Calculated properties

According to MS1, CaZr₂Ir₂ [#69] has a V/N of 22.3 Å3/atom. According to DFT (LDA), strontium nitride fluoride [#227] has a V/N of 17.7 Å3/atom. According to DFT (PBEsol), TlCdRhBr₆ [#149] has a V/N of 31.3 Å3/atom. At the DFT (r2SCAN) level, BaY₃Pd [#221] shows a V/N of 35.4 Å3/atom. According to DFT (r2SCAN), Sc₂InS [#160] has a V/N of 21.0 Å3/atom. According to hybrid DFT (HSE06), CuAu-ordered copper indium sulfide (+1.5% isotropic strain within the (110) plane) has a V/N of 21.7 Å3/atom. When unstrained CuInS2 (I-42d) is measured, the volume is 21.04 Å³/atom (diffraction). At the SOGGA11 level, InAl₂N₃ [#156] (3 GPa) shows a V/N of 11.8 Å3/atom. At the DFT (r2SCAN) level, K2Li2ZrSe4 [C2/m] shows a V/N of 24.5 Å3/atom. According to DFT (r2SCAN), TiAu₅ [#65] has a V/N of 17.3 Å3/atom. At the DFT (LDA) level, Ga₆N₂P₃As [#156] (+3% isotropic strain within the (0001) plane) shows a V/N of 17.9 Å3/atom. According to DFT (PBEsol), Li₄OBr₂ [#139] has a V/N of 14.7 Å3/atom. At the DFT (r2SCAN) level, Ba2NiGe [Cm] shows a V/N of 36.2 Å3/atom. According to DFT (r2SCAN), Zn₄SSe₃ [#121] has a V/N of 21.9 Å3/atom. According to MACE-MPA-0 (machine-learned potential), Ta₃Mo₂WB₆ [#5] has a V/N of 10.9 Å3/atom. At the PET-OMat-S (machine-learned potential) level, Ta2MnRu [Fm-3m] shows a V/N of 15.2 Å3/atom. According to SevenNet-0 (machine-learned potential), B3 aluminum phosphide (+0.5% isotropic strain within the (110) plane) has a V/N of 21.0 Å3/atom.